Calculated properties

CrMoAs2 [Pmc21] by DFT (PBEsol) → volume 15 Å3/atom
Sn5STe4 [Imm2], under biaxial strain of -1.5% in the (100) plane by DFT (PBEsol) → volume 29 Å3/atom
Hf11Mo [Immm] by SOGGA11 → DOS within ~0.4 eV of EF 1.162 states/eV per atom
TiAgAl3 [P3m1] by DFT (PBEsol) → volume 18 Å3/atom
scheelite-type SrMoO4 [I41/a], at 4 GPa by HSE06 hybrid DFT → unit-cell parameter a 5.348 Å, lattice constant c 11.79 Å, density 4.875 g/cm^3, mean nearest-neighbour (NN) spacing 1.890 Å, minimum first-shell distance around O 1.759 Å, maximum first-shell bond length around oxygen 1.759 Å; vs expt.: SrMoO4 (I41/a) at ambient pressure: a = 5.395, c = 12.026 Å (diffraction); SrMoO4 (scheelite, I41/a) at ambient pressure: density 4.662 g/cm³
L12 Ni3Ge, using the Mn3Ge cell parameters by DFT (PBEsol) → C44 95.08 GPa, largest on-site spin moment 0.000 μB, Hill-averaged Poisson ratio 0.290, longitudinal wave velocity of the polycrystalline aggregate 5.495 km/s, transverse sound velocity vt of the polycrystalline aggregate 2.990 km/s, Debye temperature from elastic constants 438.7 K; vs expt.: unstrained Ni3Ge (L12, Pm-3m): C44 103 GPa
CTe2 [Pbcn], 1.5 GPa by DSH → calculated direct gap Eg,dir 1.044 eV
AlCu5 [P2/m] by DFT (PBEsol) → unit-cell parameter a 4.334 Å, cell parameter along the b axis 2.636 Å, lattice constant c 6.214 Å, density 8.071 g/cm^3, mean nearest-neighbour (NN) spacing 2.522 Å, conventional unit cell angle β 92.44 deg
SrCaMgPAs [Cmc21] by PET-OMAD-S+D3(BJ) (machine-learned potential) (remark: without LO-TO splitting) → highest Γ-point phonon frequency 358 1/cm
ZrVSnS6 [P3m1] by r²SCAN0 → magnetic moment per atom 0.1 Bohr magnetons per atom
C6H4Br2S [P21/c] by r²SCAN+D3(BJ) → calculated direct gap Eg,dir 2.791 eV
K2AlH5 [P4/mmm] by vdW-DF-cx → bulk modulus B 22 GPa
LaGaO3 [Imma] by MACE-MPA-0 (machine-learned potential) → bulk modulus B 169 GPa; vs expt.: LaGaO3 (Pnma): bulk modulus 165 GPa (second-order Birch-Murnaghan fit to published V-P data)
CdPt5Pd2 [I4/mmm], +1.8% shear, axes [001] and [100] by DFT (PBEsol) → DOS within ~0.2 eV of EF 1.172 states/eV per atom, tangential stress 1.589 GPa
Ru5Ni3 [Im-3m] by DFT (PBEsol) (remark: doubtful: the cell is unstable against strain in DFT) → C11 209.9 GPa, C12 326.4 GPa, C44 182.2 GPa
MgMnW2O8 [P2], FM configuration by PBEsol+U (remark: doubtful: the cell isn't fully relaxed) → calculated bandgap energy 2.0 eV